{"formula": "CaRh2GaSi", "sg": "P4/nmm, No. 129", "xc": "DFT-HSE06", "mean density of states in a window of roughly ±0.4 eV centred on E_F [states/eV per atom]": 0.283}
{"formula": "KCeSe4", "sg": "P4/nbm, No. 125", "case": "(100)-oriented surface, 6.3 Å film", "expt.": "bulk KCeSe4 (P4/nbm): band gap = 1.59 eV", "xc": "EV93", "remark": "doubtful: the gap is so narrow that the bands may be crossed or inverted", "calculated energy band gap [eV]": 0.11}
{"formula": "Mg2SSe", "sg": "I-42d", "case": "(110) surface, 8.2 Å film", "xc": "HISS", "calculated energy band gap [eV]": 4.36}
{"formula": "RbLuO2", "sg": "P63/mmc, No. 194", "case": "neutral Rb-site vacancy (V_{Rb}), 32-atom cell, from the pure elements", "xc": "DFT-PBEsol", "E_form [eV]": 2.64}
{"formula": "W2MoVO8", "sg": "Cmmm, No. 65", "case": "(010)-oriented surface, 6.8 Å film", "xc": "PET-OMat-S (machine-learned potential)", "surface energy γ [J m⁻²]": 0.87}
{"formula": "InSiTe3", "sg": "P-31m, No. 162", "xc": "r²SCAN+rVV10", "calculated widest band gap in the vicinity of the Fermi level [eV]": 0.650, "calculated occupied-unoccupied gap [eV]": 0.650}
{"formula": "ordered In0.5Ga0.5As", "sg": "P-4m2, No. 115", "case": "(100)-oriented surface, 18.7 Å film", "xc": "DFT-PBEsol", "surface energy γ [J m⁻²]": 0.59}
{"formula": "ZrRhAl5", "sg": "P4/mmm, No. 123", "xc": "DFT-HSE06", "mean density of states in a window of roughly ±0.4 eV centred on E_F [states/eV per atom]": 0.251, "Voigt–Reuss–Hill shear modulus [GPa]": 80.61, "E_VRH [GPa]": 198.6, "C11 [GPa]": 246.6, "C12 [GPa]": 47.57, "C13 [GPa]": 66.42}
{"formula": "Sc3Hf2ZrN6", "sg": "C2/m, No. 12", "case": "neutral Sc-site vacancy (V_{Sc}) (site 1 of 2), 36-atom cell", "xc": "DFT-PBEsol", "mean density of states in a window of roughly ±0.4 eV centred on E_F [states/eV per atom]": 0.199}
{"formula": "AgSbS2 (silver antimony disulfide)", "sg": "Pnma, No. 62", "case": "(100)-oriented surface, 12.3 Å film", "xc": "DFT-PBEsol", "VBM depth below vacuum [eV]": 5.55}
{"formula": "TiNb2", "sg": "I4/mmm, No. 139", "case": "Zr replacing Ti (Zr_{Ti}), 1 in 9", "xc": "DFT-r2SCAN", "mean density of states in a window of roughly ±0.4 eV centred on E_F [states/eV per atom]": 1.496}
{"formula": "CaMgTi2O6", "sg": "R3, No. 146", "case": "neutral Ca-site vacancy (V_{Ca}), 40-atom cell, from the pure elements", "xc": "SevenNet-0 (machine-learned potential)", "E_form [eV]": 7.96}
{"formula": "KHO", "sg": "P21/c, No. 14", "case": "(010)-oriented surface, 3.9 Å film", "xc": "r²SCAN+rVV10", "electron affinity [eV]": 0.81}
{"formula": "chalcopyrite CuInS2", "sg": "I-42d", "case": "Ga substituting for In, 10% Ga", "expt.": "undoped CuInS2 (I-42d): band gap = 1.57 eV", "xc": "DFT-HSE06", "calculated widest band gap in the vicinity of the Fermi level [eV]": 1.360, "calculated occupied-unoccupied gap [eV]": 1.360}
{"formula": "Zr2Co2Sn", "sg": "Cmmm", "case": "(100) surface, 7.7 Å film", "xc": "DFT-PBEsol", "WF [eV]": 3.98}
{"formula": "La4PtPd3", "sg": "Pmm2, No. 25", "case": "In replacing Pd (In_{Pd}) (site 2 of 3), 16.7% In", "xc": "DFT-r2SCAN", "lattice parameter a [angstrom]": 4.065, "b lattice parameter [angstrom]": 4.731, "c lattice constant [angstrom]": 11.01, "average distance from the dopant site to its 9 nearest neighbors [angstrom]": 3.158, "relative change in volume per atom [%]": 3.646}
{"formula": "La3Si2N3O4", "sg": "I-4m2, No. 119", "xc": "r²SCAN+D3(BJ)-ATM", "calculated widest band gap in the vicinity of the Fermi level [eV]": 1.442, "calculated occupied-unoccupied gap [eV]": 1.442}
{"formula": "AsOF", "sg": "P21/c, No. 14", "xc": "r²SCAN+D3(BJ)", "remark": "doubtful", "lattice parameter a [angstrom]": 4.979, "c lattice constant [angstrom]": 9.246}
{"formula": "TiFeCoGa", "sg": "F-43m, No. 216", "xc": "r²SCAN-L", "calculated energy band gap [eV]": 0.00}
{"formula": "InGa3N2As2", "sg": "R3m", "case": "O substituting for N (next to 4 Ga), 25% O", "xc": "HSE12", "remark": "doubtful", "total spin magnetic moment of the cell [μ_B]": 0.375, "max. atomic spin moment m_s [μ_B]": 0.084}
{"formula": "H2NiC2N4", "sg": "Pnnm, No. 58", "xc": "optB88-vdW", "max. atomic spin moment m_s [μ_B]": 1.480}
{"formula": "TaCo2B4", "sg": "Immm, No. 71", "case": "(001)-oriented surface, 12.4 Å film", "xc": "v2-sregTM", "mean density of states in a window of roughly ±0.2 eV centred on E_F [states/eV per atom]": 0.472}
{"formula": "Au5Ga2Ge2", "sg": "C2/m", "case": "Si substituting for Ga, 1 in 6", "xc": "DFT-HSE06", "mean density of states in a window of roughly ±0.4 eV centred on E_F [states/eV per atom]": 0.314}
{"formula": "Y8P3S4", "sg": "C2/m, No. 12", "case": "neutral Y-site vacancy (V_{Y}) (next to 3 P and 3 S), 30-atom cell", "xc": "DFT-r2SCAN", "average outward movement of the atoms coordinating the defect site [angstrom]": 0.011, "greatest distance moved by any host atom [angstrom]": 0.049}
{"formula": "SnClBr", "sg": "Pnma, No. 62", "case": "neutral interstitial H atom (H_{i}), 24-atom cell", "xc": "rVV10", "calculated widest band gap in the vicinity of the Fermi level [eV]": 2.326, "calculated occupied-unoccupied gap [eV]": 0.000}
{"formula": "GaS (gallium monosulfide)", "sg": "R-3m, No. 166", "expt.": "a = 3.605, c = 23.45 Å (3-layer polytype, powder X-ray diffraction)", "xc": "r²SCAN+rVV10", "lattice parameter a [angstrom]": 3.589, "c lattice constant [angstrom]": 23.25}
{"formula": "Sr5Zn6", "sg": "C2/m, No. 12", "case": "Ga replacing Zn (Ga_{Zn}) (site 3 of 3), 1 in 18", "xc": "DFT-r2SCAN", "lattice parameter a [angstrom]": 4.562, "b lattice parameter [angstrom]": 31.79, "c lattice constant [angstrom]": 4.511, "average distance from the dopant site to its 3 nearest neighbors [angstrom]": 2.570, "relative change in volume per atom [%]": 0.041}
{"formula": "ScFe2SiC", "sg": "Cmcm, No. 63", "xc": "BLYP", "remark": "doubtful: it includes the strain energy of another functional's geometry", "E_form [eV atom⁻¹]": -0.46}
{"formula": "Sr3Pd7Al2", "sg": "C2/m, No. 12", "case": "neutral antisite Al on the Sr sublattice (Al_{Sr}) (16-fold site), 36-atom cell", "xc": "v2-sregTM", "mean density of states in a window of roughly ±0.4 eV centred on E_F [states/eV per atom]": 0.396}
{"formula": "chalcopyrite zinc germanium dinitride", "case": "(110)-oriented surface, 4.8 Å film", "expt.": "bulk ZnGeN2 (Pna21): band gap = 3.3 eV (approximate value)", "xc": "DFT-r2SCAN", "calculated energy band gap [eV]": 1.64}
{"formula": "Ag3SiTe4", "sg": "I-42m, No. 121", "case": "Se replacing Te (Se_{Te}), 1 in 16", "xc": "HSE03", "mean density of states in a window of roughly ±0.4 eV centred on E_F [states/eV per atom]": 0.477}
{"formula": "PbFe2SnO6", "sg": "Pmn21", "case": "(010) surface, 11.0 Å film", "xc": "DFT-r2SCAN", "remark": "not the ground state; doubtful: it includes the strain energy of another functional's geometry", "surface energy γ [J m⁻²]": 0.70}